Simulation summary

Formula & Space group & expt. & Functional & ΔE$_f$ [eV/atom] \\
\hline
CoRu2B & Pnma & - & r2SCAN & -0.05 \\
tetragonal trizinc diphosphide & - & formation enthalpy = -38 kcal/mol (298 K) & r2SCAN & -0.28 \\
orthorhombic TiZnRbOF$_5$ & Imma, no. 74 & - & PBE0 & -3.05 \\
monoclinic scandium oxide fluoride (ScOF) & P2$_1$/m, no. 11 & - & r2SCAN & -4.05 \\
tetragonal Zn$_{10}$Ge$_4$Si$_5$P$_{16}$Te$_4$ & I$\bar{4}$, no. 82 & - & r2SCANh & -0.34 \\
hexagonal La2O2S & P-3m1 & formation enthalpy = -1724 kJ/mol (powder, average of compiled experimental values) & r2SCAN+rVV10 & -3.50 \\
rhombohedral Zr$_7$N$_6$H$_2$ & R$\bar{3}$m, no. 166 & - & r2SCAN & -1.69 \\
tetragonal Al$_3$Co$_2$Mn$_5$V$_2$ & I4mm, no. 107 & - & r2SCAN & -0.35 \\
β-aluminium titanate & - & formation enthalpy = -2625.5 kJ/mol (298 K) & r2SCAN & -3.29 \\
BaSrSiO3(CN2) & R3c & - & r2SCAN & -2.22 \\
SrCr2O4 & Pnma & - & r2SCAN & -2.63 \\
GaGe2Si2As & P3m1 & - & r2SCAN & -0.12 \\
monoclinic ZrRbCsTe$_3$ & P2$_1$/c, no. 14 & - & r2SCAN & -1.26 \\
Al8Ti3N12 & Cm & - & r2SCAN & -1.52 \\
trigonal BSO$_4$F & P3, no. 143 & - & r2SCAN & -1.87 \\
monoclinic SnHgCu$_2$Te$_3$S & Cm, no. 8 & - & r2SCAN+rVV10 & -0.20 \\
rhombohedral GaMg$_3$N$_3$ & R3m, no. 160 & - & r2SCAN & -0.80 \\
Co3B4 & P-4m2 & - & r2SCAN & -0.11 \\
FeCo4Ni & P4/mmm & - & r2SCAN & -0.04 \\
double perovskite In$_2$MnNiO$_6$ & - & - & r2SCAN+U & -1.75 \\
monoclinic manganese(II) metavanadate (MnV$_2$O$_6$) & C2/m, no. 12 & formation enthalpy = -477.9 kcal/mol (powder, 298.15 K, from the elements, solution calorimetry) & r2SCAN+U & -2.33 \\
orthorhombic scandium tungstate & - & formation enthalpy = -4657 kJ/mol & r2SCAN & -2.79 \\
L21 Zn$_2$AuCu & - & - & r2SCAN & -0.16 \\
rhombohedral WB$_6$C$_6$N$_6$ & R$\bar{3}$, no. 148 & - & r2SCAN & -0.52 \\